First-principles data

Task: estimate the DFT (r2SCAN) result for MnOs2B2 (P4/mbm).
Answer: formation energy per atom -0.07 eV atom⁻¹

Q: What does r²SCAN+U give for Mn2PtReF12 (R-3, rhombohedral)?
A: The magnetization M is 0.00 μ_B/atom.

Task: estimate the r²SCAN+rVV10 result for VOBr (R-3m, rhombohedral).
Answer: formation energy per atom -1.97 eV atom⁻¹

Q: What does DFT (r2SCAN) give for BaMn2SiP (I4mm, tetragonal)?
A: The maximum on-site magnetic moment is 3.52 μ_B, the μ0M is 0.00 T, the unsigned degree of spin polarisation at EF is 0.0 % and the E(lowest non-FM order) − E(FM) is -235 meV per magnetic atom.

Task: estimate the r²SCAN+rVV10 result for CrVO(PO4) (C2/c, monoclinic).
Answer: crystallographic density Dx 4.10 g/cm^3, decomposition energy (negative if stable) 19 meV atom⁻¹ and cohesive energy per atom 5.80 eV atom⁻¹

Task: estimate the r²SCAN+U result for Na5Co7F24 (P-1, triclinic).
Answer: maximum on-site magnetic moment 3.12 μ_B, μ0M 0.15 T and E(lowest non-FM order) − E(FM) -86 meV per magnetic atom

Q: What does DFT (r2SCAN) give for BaFePdAs2 (I4/mmm, tetragonal)?
A: The formation energy per atom is -0.74 eV atom⁻¹.

Task: estimate the DFT (r2SCAN) result for ReMnAl4 (P4/mmm).
Answer: formation energy per atom -0.25 eV atom⁻¹

Task: estimate the DFT (r2SCAN) result for Mn3Os (Cmcm).
Answer: magnetization M 0.90 μ_B/atom

Task: estimate the DFT (PBE) result for K2Cd3Pb (P63/mmc).
Answer: magnetization M 0.00 μ_B/atom

Q: What does r²SCAN+rVV10 give for AcTh2H6 (I4/mmm, tetragonal)?
A: The crystallographic density Dx is 8.82 g/cm^3, the decomposition energy (negative if stable) is -7 meV atom⁻¹, the cohesive energy per atom is 4.04 eV atom⁻¹ and the N(EF) is 0.20 per eV per atom.

Q: What does DFT (r2SCAN) give for rocksalt RbCl (Fm-3m, cubic)?
A: The magnetization M is 0.00 μ_B/atom.

Q: What does r²SCAN+U give for Sr2CoNbO6 (Fm-3m, cubic)?
A: The atomic volume is 11.7 Å³ per atom.

Task: estimate the DFT (PBE) result for KAgO2 (Cmcm, orthorhombic).
Answer: crystallographic density Dx 3.69 g/cm^3, decomposition energy (negative if stable) -47 meV atom⁻¹ and cohesive energy per atom 3.11 eV atom⁻¹

Q: What does hybrid DFT (HSE06) give for LaAl(BO3)2 (R32, rhombohedral)?
A: The theoretical direct gap Eg^dir is 6.56 eV, the crystallographic density Dx is 4.44 g/cm^3 and the decomposition energy (negative if stable) is 84 meV atom⁻¹.

Q: What does hybrid DFT (HSE06) give for ordered Ba1.5Sr0.5SnO4 (Amm2, orthorhombic)?
A: The theoretical direct gap Eg^dir is 4.41 eV.

In the lab, Rb2TiCl6 (Fm-3m) shows a volume of 27.13 Å³/atom (diffraction).
Task: estimate the r²SCAN+rVV10 result for K2PtCl6-type Rb2TiCl6.
Answer: atomic volume 26.5 Å³ per atom

Task: estimate the r²SCAN+D4 result for NH4PCl4 (C2/m, monoclinic).
Answer: magnetization M 0.00 μ_B/atom

Q: What does r²SCAN+U give for Ba2CeReO6 (C2/m, monoclinic)?
A: The magnetization M is 0.00 μ_B/atom.

Q: What does DFT (r2SCAN) give for VAs2 (C2/m, monoclinic)?
A: The formation energy per atom is -0.43 eV atom⁻¹.

Task: estimate the DFT (r2SCAN) result for BaY2BeO5 (I4/mcm, tetragonal).
Answer: magnetization M 0.00 μ_B/atom

Task: estimate the DFT (r2SCAN) result for ThPt2B2C (I4/mmm, tetragonal).
Answer: atomic volume 13.3 Å³ per atom

Q: What does DFT (r2SCAN) give for CoFe3O6 (Pna21)?
A: The crystallographic density Dx is 5.31 g/cm^3, the decomposition energy (negative if stable) is 33 meV atom⁻¹ and the cohesive energy per atom is 5.14 eV atom⁻¹.

Task: estimate the DFT (r2SCAN) result for LiMoNF5 (P-1, triclinic).
Answer: atomic volume 14.5 Å³ per atom